Calculated properties

When CaVB4 (P6/mmm) (on the lattice of CaNbB4) is calculated with DFT-HSE06, the density of states within about 0.2 eV of the Fermi level is 0.373 states/eV per atom.

When Bi4Te4SeS (P2/m) is calculated with vdW-DF2, the formation energy is -0.3 eV per atom.

When CaC2N2Se2 (C2/c) (+1.2% uniaxial strain along [010]) is calculated with DFT-r2SCAN, the volume is 19 Å³ per atom.

When YZrTe (#129) is calculated with DFT-r2SCAN, the formation energy is -1.0 eV per atom.

We ran PBEsol+DMFT on CoNi2Ru (#139) and found that its calculated band gap is 0.0 eV.

We ran DFT (LDA) on wurtzite indium monoarsenide (-4.5% equibiaxial strain in (0001), other strain components zero) and found that its energy relative to the unstrained cell is 56.44 meV/atom and its mean in-plane stress, positive in tension is -8.053 GPa.

We ran DFT-PBEsol on gallium orthovanadate (GaVO4) (#13) and found that its lowest optical phonon at the zone centre (negative if imaginary) is 107.4 cm⁻¹, its mean electronic relative permittivity is 7.475 and its long-wavelength refractive index (mean over directions) is 2.734.

When Nb8Cu (#139) is calculated with DFT-HSE06, the formation energy is 0.0 eV per atom.

We ran DFT-r2SCAN on Pt3Ag (Cmmm) and found that its lowest optical phonon at the zone centre (negative if imaginary) is 82.80 cm⁻¹.

We ran DFT-r2SCAN on CdZn2S2Se (I-4m2) (at 3 GPa) and found that its lattice constant a is 3.917 Å, its lattice constant c is 16.88 Å, its density is 4.954 g/cm³, its mean distance to the nearest neighbour is 2.369 Å, its shortest distance from Se to its first shell of neighbours is 2.412 Å and its longest distance from Se to its first shell of neighbours is 2.412 Å.

When Zr4ZnC2Sb (#187) is calculated with DFT-HSE06, the volume is 17 Å³ per atom.

When MgBeSi2As4 (#82) is calculated with SevenNet-l3i5 (machine-learned potential), the volume is 22 Å³ per atom.

We ran PET-OMat-S (machine-learned potential) on Ag3NbS2Te2 (C2) and found that its lowest optical phonon at the zone centre (negative if imaginary) is 26.98 cm⁻¹.

When Pb4STe3 (#12) (+1.5% [010] uniaxial strain) is calculated with DFT-r2SCAN, the calculated band gap is 0.9 eV.

We ran BEEF-vdW on Tl2Pb2S3 (#12) (biaxially strained by +2% in the (001) plane) and found that its calculated band gap is 0.9 eV.

We ran DFT (LDA) on zircon-type yttrium vanadate (at a pressure of 1.5 GPa) and found that its calculated smallest direct gap is 2.705 eV. As measured, YVO4 (I41/amd) at ambient pressure has an optical gap of 4.0 eV (absorption edge, approximate).

When BaAgGa3 (#107) (+2.4% equibiaxial strain in (001), other strain components zero) is calculated with DFT-r2SCAN, the lowest optical phonon at the zone centre (negative if imaginary) is 61.20 cm⁻¹.

When LuPd2Si2 (#139) is calculated with WC, the density of states within about 0.2 eV of the Fermi level is 0.474 states/eV per atom.

We ran optB86b-vdW on PbZn3S2Te2 (R3m) (remark: doubtful: it includes the strain energy of another functional's geometry) and found that its formation energy is -0.5 eV per atom.

When stannic sulfide (SnS2) (#227) (-1.2% [001] uniaxial strain) is calculated with CHGNet 0.3.0 (machine-learned potential), the lowest optical phonon at the zone centre (negative if imaginary) is 57.74 cm⁻¹.

When PtPd2Cu (Cmmm) is calculated with EAM (force field), the lowest optical phonon at the zone centre (negative if imaginary) is 73.26 cm⁻¹.

We ran SevenNet-l3i5+D3(BJ) (machine-learned potential) on KN3 (P4/mmm) (remark: without LO-TO splitting) and found that its highest zone-center phonon is 2201 cm⁻¹. Measurements on KN3 (I4/mcm) find a highest zone-centre phonon of 2002 cm⁻¹ (infrared).

When BaZrAu2Ga2 (#38) is calculated with DFT-r2SCAN, the lattice constant a is 7.887 Å, the lattice constant b is 4.495 Å, the lattice constant c is 7.802 Å, the density is 9.149 g/cm³, the mean distance to the nearest neighbour is 2.817 Å and the mean distance from Zr to its 12 nearest neighbours is 2.977 Å.

When BaAu (#166) is calculated with DFT (LDA) (remark: doubtful), the density of states within about 0.2 eV of the Fermi level is 0.668 states/eV per atom, the mean Fermi velocity is 3.570 10⁵ m/s, the Drude plasma energy (mean over directions) is 3.007 eV and the Drude plasma energy (along c) is 3.018 eV.

We ran DFT-PBEsol on HfZrMo2 (#123) (keeping the HfTaMo2 lattice) and found that its resistivity from phonons at 300 K (in the basal plane) is 26.20 μΩ cm, its resistivity from phonons at 300 K (along c) is 25.08 μΩ cm, its electron-phonon coupling constant λ is 1.694 and its electrons' mean free path at 300 K is 1.941 nm.

When BaNiZnF6 (#149) is calculated with M05-2X, the calculated band gap is 10.8 eV.

When SnSi3 (P-4m2) (at 0.5 GPa) is calculated with DFT-PBEsol (remark: without LO-TO splitting), the highest zone-center phonon is 458 cm⁻¹.

When PdNiSi (P4/nmm) (on the lattice of PdNiGe) is calculated with DFT-PBEsol, the phonon-limited resistivity at 300 K is 13 μΩ cm.

We ran HSE06+D3(BJ) on ZrTe2S6 (C2/m) (-1% biaxial strain in the (001) plane) and found that its lowest optical phonon at the zone centre (negative if imaginary) is -84.83 cm⁻¹.

When Ru2Co2Ni (#10) is calculated with CHGNet 0.3.0 (machine-learned potential), the volume is 12 Å³ per atom.

We ran SevenNet-0 (machine-learned potential) on MgLa3Y2 (#123) and found that its shear modulus (Hill average) is 4.60 GPa, its Young's modulus (Hill average) is 13.14 GPa, its elastic constant C11 is 32.50 GPa, its elastic constant C12 is 29.85 GPa, its elastic constant C13 is 27.87 GPa and its elastic constant C33 is 45.12 GPa.

We ran AM05 on B2PN (#160) and found that its formation energy is -0.4 eV per atom.